formula & space group & system & method & remark & result & observed \\
\hline
AlNi & No. 221 & (211) surface plane & r2SCAN+rVV10//rev-vdW-DF2 & not checked against measurements & vacuum work function 4.51 eV & AlNi (CsCl structure (B2), Pm-3m): work function = 4.81 eV ((110) face, photoemission low-energy cutoff) \\
reaction Ru(CH3)(Cp)* → Ru(CH3)* + (Cp)* on Ru(0001) & - & - & rev-vdW-DF2 & this method puts whole depositions too far uphill & ΔrE for separately adsorbed species -0.43 eV & - \\
WS⁺ + S + 2e⁻ channel in electron ionization of gaseous WS2 & - & - & r2SCAN-D4//ωB97X-D3(BJ) & not checked against measurements; a ground state's spin is unsure & 0 K thermochemical limit for the reaction 12.91 eV & - \\
low-density amorphous InGaZnO4 (4.75 g/cm³) & - & Ga atom (bonded to 4 O; 3.24 Å from the defect) at an O vacancy (charge +2; the missing O was bonded to 1 In and 2 Zn; nearest metals In at 2.3 Å, Zn at 2.5 Å, Zn at 2.8 Å, Ga at 3.2 Å and Ga at 3.4 Å) & r2SCAN meta-GGA & such values missed their lab check; a learned potential made the glass & gallium-71 quadrupolar coupling C_Q 22.9 MHz; EFG asymmetry parameter η 0.35 & - \\
amorphous Ga2O3 & - & Ga atom (bonded to 5 O at 1.88 to 1.98 Å), quenched structure 1, no defects & LAK on r2SCAN geometries & such values missed their lab check; a learned potential made the glass; the sign means little, as η is near 1 & gallium-71 quadrupolar coupling C_Q -18.2 MHz & - \\
the reaction CH3C(N)NC(CH2)CH2O* → CH3C(N)NC(CH2)CH2* + O* on Cu(111) & - & - & harmonic transition-state theory on r2SCAN+rVV10//rev-vdW-DF2 & the same calculation in rev-vdW-DF2 missed its lab check on barriers & 200 °C forward rate constant, log10(k/s⁻¹) 2.5; 300 °C forward rate constant, log10(k/s⁻¹) 4.2; 400 °C forward rate constant, log10(k/s⁻¹) 5.5; log10(k_rev/s⁻¹) at 300 °C, per site at unit coverages 5.2 & - \\
HF-promoted aqueous-phase hydrolysis of the Si-O linkage in the SiF3-OSiH3 cluster representing SiO2 & - & with 3 extra explicit water molecules and 1 M etchant, via an associative route & r2SCAN-D4/SMD//B3LYP-D4 & this method missed its lab check & Δ‡G at 25 °C (greatest increase from the reactants or any preceding local minimum, counting those off the path) 48.8 kJ mol⁻¹; per-bond log10 TST rate (rate in s⁻¹) for 1 M etchant at T = 25 °C 4.2 & - \\
a-GaZnO (Ga:Zn = 2:1) & - & O atom (bonded to 3 Ga; 3.06 Å from the defect) at an O vacancy holding two H (charge +2; as one H on metal and a hydroxyl; the missing O was bonded to 3 Ga; nearest metals Ga at 1.6 Å, Ga at 2.0 Å, Ga at 2.3 Å, Zn at 3.1 Å and Ga at 3.2 Å) & r2SCAN meta-GGA & such values missed their lab check; a learned potential made the glass & ¹⁷O quadrupole coupling constant (C_Q) 6.54 MHz; EFG asymmetry parameter η 0.40 & - \\
Sc-doped zinc-blende GaN (50% of cations replaced) & - & no applied stress, one SQS realization with cell contents Ga24Sc24N48 & r2SCAN+rVV10 & - & unit-cell edge length a 4.677 Å & - \\
BaRu4Sb12 & Im-3 & r2SCAN structure & LAK + Boltzmann transport with a constant relaxation time & the same calculation in r2SCAN missed its lab check on Hall coefficients for a constant mean free path; the mean Hall coefficient's sign depends on the scattering that is assumed & ordinary low-field Hall coefficient RH at 295 K (negative for electrons) -3.00 ×10⁻¹⁰ m³/C & - \\
Si-site As at the symmetric tilt grain boundary with (103) boundary plane and [010] tilt axis in C11b MoSi2 & - & 1 solute atom per 0.99 nm² & DFT (PBEsol) & not checked against measurements & Rice-Wang strengthening energy per solute atom (positive = strengthening, negative = embrittling), solute left at its as-cleaved site -1.04 eV & - \\
SiBrCl2 adsorbed on the Si-terminated NbSi2(10-12) surface & - & - & RPBE//rev-vdW-DF2 & the same calculation in rev-vdW-DF2 missed its lab check & formation energy referenced to gas-phase HCl, SiH4, HBr and H2 -2.18 eV & - \\